Calculated properties

crystal; symmetry; case; theory; remark; result; experimental value
hexagonal MoWS4; P-6m2, no. 187; [0001] axis strained uniaxially by +2.4%; HSE06@PBE; -; calculated energy gap 1.43 eV; unstrained MoWS4 (alloy, P63/mmc): band gap 1.4 eV (photoluminescence at ambient conditions)
trigonal AlGa2Sb3; P3m1, no. 156; -; DFT-PBEsol; -; cell volume per atom 28.8 Å³ per atom; -
hexagonal ZrHf; P-6m2, no. 187; -; DFT (r2SCAN); -; electronic DOS in a window of about ±0.2 eV centered on the Fermi energy 0.751 states/eV per atom; -
rhombohedral AlGaIn2O6; R3, no. 146; -; DFT-PBEsol; -; electron effective mass m* 0.22 mₑ; -
orthorhombic WGeO4; Pnna, no. 52; biaxially strained by +0.5% in the (010) plane; DFT (r2SCAN); doubtful; orientationally averaged effective hole mass (harmonic average) 3.401 mₑ; -
tetragonal hafnium dioxide; -; (001) biaxial strain, ε∥ = +2%, ε⊥ = 0; CHGNet 0.3.0 (machine-learned potential); -; frequency of the lowest Γ-point optical mode (negative values denote imaginary frequencies) -117.5 cm^-1; -
cubic gallium antimonide; -; -; DFT (r2SCAN); -; calculated energy gap 0.41 eV; band gap 0.7 eV (cubic, 300 K)
cubic Cd3Ta; Pm-3m, no. 221; -; DFT-PBE; -; cell volume per atom 19.9 Å³ per atom; -
rhombohedral GaBN2; R3m, no. 160; -; DFT (LDA); -; "C13 119.3 GPa; C33 684.2 GPa; C44 138.3 GPa; ν (Hill average) 0.266; HV (empirical estimate) 21.41 GPa; longitudinal sound speed in the polycrystalline material 9.121 km/s"; -
orthorhombic OsPAs; Pmn21, no. 31; -; DFT-PBE; -; heat of formation -0.37 eV per atom; -
tetragonal TaNbC2; P4/mmm, no. 123; -; DFT (r2SCAN); -; cell volume per atom 11.3 Å³ per atom; -
VOBr (vanadium(III) oxybromide); -; freestanding sheet, biaxially strained in plane by +1.5%; r²SCAN+rVV10; -; E_vac − E_CBM 5.36 eV; -
Al4As3Sb; R3m; -; DFT (LDA); -; orientationally averaged effective hole mass (harmonic average) 0.258 mₑ; -
monoclinic TiZrHf2Si4; Pm, no. 6; +2.25% shear, axes [010] and [001]; DFT-PBEsol; -; "electronic DOS in a window of about ±0.2 eV centered on the Fermi energy 0.263 states/eV per atom; ΔE vs. the undeformed cell 4.018 meV atom⁻¹; shear stress τ 3.496 GPa"; -
cubic Cd2Hf; Fd-3m, no. 227; lattice fixed to that of HfZn2; DFT-PBEsol; -; K0 310 GPa; -
AgH2N; I-4; at 2 GPa; DFT-PBEsol; -; cell volume per atom 9.8 Å³ per atom; -
trigonal In2ZnAg2S5; P3m1, no. 156; biaxially strained by +1.5% in the (0001) plane; PBE+D3(BJ); -; ε⊥ (normal to the (0001) plane) -1.463 %; -
orthorhombic Hf2SrBaO6; Imm2, no. 44; pressurized to 20 GPa; DFT-PBEsol; -; cell volume per atom 12.6 Å³ per atom; -
hexagonal BiInCu3Au; P-6m2, no. 187; -; DFT-PBE; -; electronic DOS in a window of about ±0.2 eV centered on the Fermi energy 0.313 states/eV per atom; -
InGaN2; R-3m; on the lattice of InAlN2; PET-OMat-S (machine-learned potential); -; frequency of the lowest Γ-point optical mode (negative values denote imaginary frequencies) 141.7 cm^-1; -
CuInF4; C2/m; -0.8% biaxial strain in the (001) plane; DFT-PBEsol; -; ε⊥ (normal to the (001) plane) 0.479 %; -
monoclinic NiPS3 (nickel thiophosphate); C2/m, no. 12; (001) biaxial strain, ε∥ = +1.5%, ε⊥ = 0; r²SCAN0; -; net spin moment 0.00 Bohr magnetons per atom; -
YGaN2; P-4m2; +0.75% uniaxial strain along [001]; PET-OMAD-S (machine-learned potential); -; cell volume per atom 14.5 Å³ per atom; -
rock salt indium(III) arsenide; Fm-3m, no. 225; -; SevenNet-l3i5 (machine-learned potential); without LO-TO splitting; highest Γ-point phonon frequency 55 cm^-1; InAs (F-43m): highest zone-centre phonon 215 cm⁻¹ (polycrystal, far-infrared reflectivity)
trigonal TlCsBr2; P-3m1, no. 164; -; DFT-PBEsol; -; K0 16 GPa; -
monoclinic AlGa5N6; Cm, no. 8; biaxially strained by -3.6% in the (001) plane; SevenNet-l3i5 (machine-learned potential); -; "ΔE vs. the undeformed cell 31.87 meV atom⁻¹; mean in-plane normal stress in the tension-positive convention -12.86 GPa"; -
HfCoB2; I-4m2; -; DFT (LDA); -; electronic DOS in a window of about ±0.2 eV centered on the Fermi energy 0.695 states/eV per atom; -
tetragonal Au5Ag3; I4/mmm, no. 139; -; EAM (force field); -; "isotropic shear modulus μ (Hill approximation) 33.71 GPa; Young's modulus (Voigt–Reuss–Hill average) 93.97 GPa; C11 212.1 GPa; C12 104.2 GPa; C13 133.2 GPa; C33 165.5 GPa"; -
trigonal Zn3MgO4; P3m1, no. 156; biaxially strained by -2.4% in the (0001) plane; rigid-ion Morse (force field); -; "ΔE vs. the undeformed cell 8.105 meV atom⁻¹; mean in-plane normal stress in the tension-positive convention -4.790 GPa"; -
tetragonal cesium superoxide; I4/mmm, no. 139; pressurized to 0.5 GPa; DFT-PBEsol; -; calculated energy gap 0.00 eV; -
orthorhombic Sn2Ag3Au3; Pmm2, no. 25; -; MACE-MPA-0 (machine-learned potential); -; K0 76 GPa; -
Zr4S4Te3Se; -; sheet; DFT-PBEsol; -; calculated energy gap 0.00 eV; -